DFT results

SiO2 (Ima2), -2% strain applied along the [100] axis by non-SCC DFTB (tight binding) => average volume per atom 16.8 A^3/atom [experiment: unstrained SiO2 (P3121): volume = 12.62 Å³/atom (diffraction)]
NbSi4C5 (I-4m2), +0.5% uniaxial strain along [001] by DFT-PBE => mean density of states in a window of roughly ±0.2 eV centred on EF 0.307 states/eV per atom, total energy per atom referenced to zero strain 0.226 meV/atom, uniaxial stress (tension positive) 1.346 GPa
Si2CGe (P-4m2) by GFN1-xTB (tight binding) => average volume per atom 16.3 A^3/atom
LaNbSe4 (P-4m2) by MACE-MPA-0 (machine-learned potential) (remark: doubtful) => average volume per atom 25.4 A^3/atom
Mn2CoAuGe2 (P-6m2) by DFT-PBEsol (remark: not the ground state) => total magnetic moment per atom 1.06 μ_B/atom
Bi2O2Se (I4/mmm) by RPBE => average volume per atom 20.4 A^3/atom [experiment: volume = 18.49 Å³/atom (diffraction)]
SnSiO4 (F-43m) by revPBE => computed bandgap 2.97 eV
Pb2Ge2Se3Te3 (Cm), -1.5% biaxial strain in the (001) plane by DFT (LDA) => mean density of states in a window of roughly ±0.2 eV centred on EF 0.515 states/eV per atom, total energy per atom referenced to zero strain 1.648 meV/atom, average in-plane normal stress (+ tensile, − compressive) -0.654 GPa
GaVCSn (P3m1) by DFT-PBE (remark: doubtful) => ΔHf 0.45 eV per atom
HfTaTi2Si4 (Pmm2), under an applied pressure of 9 GPa by MACE-MPA-0 (machine-learned potential) => average volume per atom 14.7 A^3/atom
Cr2AlB2 MAB phase by DFT (LDA) => mean density of states in a window of roughly ±0.2 eV centred on EF 0.513 states/eV per atom
Na2BiNbO6 (R3), with the lattice vectors of Na2TaNbO6 by r²SCAN+rVV10 (remark: doubtful) => hole eff. mass (directional harmonic avg.) 8.355 m_e
BiRuO3 (R3c), +1.2% strain applied along the [0001] axis by DFT-r2SCAN => computed bandgap 0.00 eV
Ba2ScNbO6 (P4/mmm), +3% strain applied along the [110] axis by rev-vdW-DF2 => hole eff. mass (directional harmonic avg.) 1.574 m_e
W4SeTe7 (Pm) by DFT (LDA) => mean density of states in a window of roughly ±0.4 eV centred on EF 0.276 states/eV per atom
OsRhAl2 (Fm-3m) by DFT-PBEsol => average volume per atom 13.3 A^3/atom
PbWS2Se2 (P2/m) by rev-vdW-DF2 => average Pb-site bond length (6 nearest neighbors) 2.948 angstrom
LaPb2TaO6 (Pmm2) by DFT-PBEsol => electron band mass 0.40 m_e
Cd2SSe (R3m) by GLLB-SC => computed bandgap 1.68 eV
HfSn3O8 (P-42m) by DFT-r2SCAN => hole eff. mass (directional harmonic avg.) 1.309 m_e
GeSb2Te4 (R-3m), +1.2% biaxial strain in the (0001) plane by DFT-PBEsol (remark: doubtful) => mean density of states in a window of roughly ±0.2 eV centred on EF 0.356 states/eV per atom
Zn3PAs (Cmme) by DFT-r2SCAN => average volume per atom 19.0 A^3/atom
Pb5S3Te2 (I-4m2) by DFT (LDA) (remark: doubtful) => electron band mass 0.61 m_e
K2TaNbO6 (P4/mmm) by DFT-PBEsol => ΔHf -2.68 eV per atom